DFT results

With WC, we obtain for AlNbO4 (I41md) a reciprocal of the direction-averaged inverse hole effective mass of 1.803 m_0. With HSE12, we obtain for rhombohedral ordered Si0.4Ge0.6 (R3m, No. 160) a calculated minimum direct energy gap of 1.681 eV. Calculations on rhombohedral CaAu2Al (R-3m, No. 166) with GGA-PBEsol yield a bulk modulus B0 of 61 GPa. Calculations on trigonal Co2AlGe2 (P-3m1, No. 164) (biaxial ε∥ = -2%, (0001) plane) with r²SCAN yield a strain along the (0001) plane normal of 1.224 %. Calculations on trigonal HgGeS (P3m1, No. 156) with DFT-LDA (remark: doubtful: it relaxed to a cell whose proportions differ from the given one's by over 8%) yield a mean density of states in a window of roughly ±0.2 eV centred on EF of 0.145 states/eV per atom, a second-order elastic constant C11 of 65.75 GPa, a second-order elastic constant C12 of 23.07 GPa, a second-order elastic constant C13 of 26.20 GPa, a second-order elastic constant C33 of 15.89 GPa and a second-order elastic constant C44 of -0.80 GPa. With PET-OMat-S (machine-learned potential), we obtain for tetragonal AuIn3As2Te2 (P-4m2, No. 115) (under an applied pressure of 4 GPa) a volume per atom of 30 A^3/atom. Calculations on tetragonal SrPtGe3 (I4mm, No. 107) with GGA-PBEsol (remark: without LO-TO splitting) yield an ω_max(Γ) of 223 cm⁻¹. With PET-OMat-S (machine-learned potential), we obtain for tetragonal MoRuSi (I4mm, No. 107) a Hill shear modulus of 108.5 GPa, a polycrystalline Young's modulus (Hill) of 283.2 GPa, a second-order elastic constant C11 of 395.7 GPa, a second-order elastic constant C12 of 172.7 GPa, a second-order elastic constant C13 of 170.6 GPa and a second-order elastic constant C33 of 362.8 GPa. With MACE-MPA-0 (machine-learned potential), we obtain for CsNaMoCl6 (P312) a ΔEf of -1.5 eV/atom. With AM05, we obtain for tetragonal lanthanum fluorosulfide (P4/nmm, No. 129) a volume per atom of 19 A^3/atom. As measured, it has a volume of 18.96 Å³/atom (diffraction). Calculations on rhombohedral chromium silicon telluride (R-3, No. 148) ([1-100] axis strained uniaxially by +0.8%) with r2SCAN+D3(BJ) yield a calculated band-gap energy of 0.6 eV. In experiments on unstrained CrSiTe3 (layered rhombohedral R-3), the band gap is 0.4 eV (single crystal, 300 K, UV-visible absorption). Calculations on orthorhombic MgHg2Se2Te (Imm2, No. 44) with r²SCAN (remark: without LO-TO splitting) yield an ω_max(Γ) of 278 cm⁻¹.